DFT results

DFT-r2SCAN gives the (110) zinc-blende ZnS surface (F-43m, No. 216) (9.6 Å film) a conduction band minimum below the vacuum level of 3.49 eV. In the lab, the (110) surface of ZnS (F-43m) shows an electron affinity of 3.8 eV ((110) face, photoemission ionisation energy minus band gap).
PBEsol+D3 predicts that the (11-20) surface of Ca2NH (P-3m1) (5.3 Å film) has a conduction band minimum below the vacuum level of 1.82 eV.
HSEsol predicts that a 2D sheet of Bi2 Se3 has a conduction band minimum below the vacuum level of 5.18 eV.
DFT-r2SCAN gives the (10-11) C surface (R-3, No. 148) (13.4 Å film, hydrogen-capped) a conduction band minimum below the vacuum level of 0.63 eV.
PBE+D3 predicts that the (100) Al1 Ga2 P3 surface (I-4m2, No. 119) (3.9 Å film) has a conduction band minimum below the vacuum level of 3.71 eV.
RPBE predicts that the (110) Hf1 Pt1 S2 Se2 surface (Imm2, No. 44) (15.8 Å film) has a conduction band minimum below the vacuum level of 5.29 eV.
PBEsol+D3(BJ) gives the (0001) alpha-quartz SiO2 surface (P3_221, No. 154) (7.3 Å film) a conduction band minimum below the vacuum level of 4.68 eV. In experiments on SiO2 (phase not stated), the electron affinity is 0.9 eV.
PBE+D3(BJ) predicts that a 2D sheet of ordered WSe1.5S0.5 (Cm, No. 8) (1 layer) has a conduction band minimum below the vacuum level of 3.51 eV.
PBE+D3(BJ) predicts that a sheet of Sc4Se3Te3 (P2/m) (2 layers) has a conduction band minimum below the vacuum level of 4.93 eV.
PBE+D3(BJ) predicts that a 2D sheet of Sb2 Te3 (R-3m, No. 166) (2 layers) has a conduction band minimum below the vacuum level of 4.24 eV.
DFT-r2SCAN gives V(S)× in a sheet of S1 Se1 W1 (36-atom cell) (remark: doubtful) a conduction band minimum below the vacuum level of 4.50 eV.
PBE+D3(BJ) gives the (11-20) S2 Se1 Zn3 surface (P3m1, No. 156) (3.9 Å film) a conduction band minimum below the vacuum level of 3.20 eV.
DFT-r2SCAN gives the (11-20) As2 B3 Sb1 surface (P3m1, No. 156) (3.5 Å film) a conduction band minimum below the vacuum level of 4.06 eV.
PBE+D3(BJ) gives a 2D sheet of 3R-MoSe2 (3 layers) (remark: doubtful) a conduction band minimum below the vacuum level of 3.93 eV.
HSE06@PBE predicts that the (100) ferroelectric orthorhombic HfO2 surface (10.5 Å film) has a conduction band minimum below the vacuum level of 2.34 eV. Experimentally, HfO2 (phase not stated) has an electron affinity of 2.5 eV.
HSEsol predicts that a 2D sheet of Sb2 Se1 Te2 (R-3m, No. 166) (3 layers) (remark: doubtful) has a conduction band minimum below the vacuum level of 4.28 eV.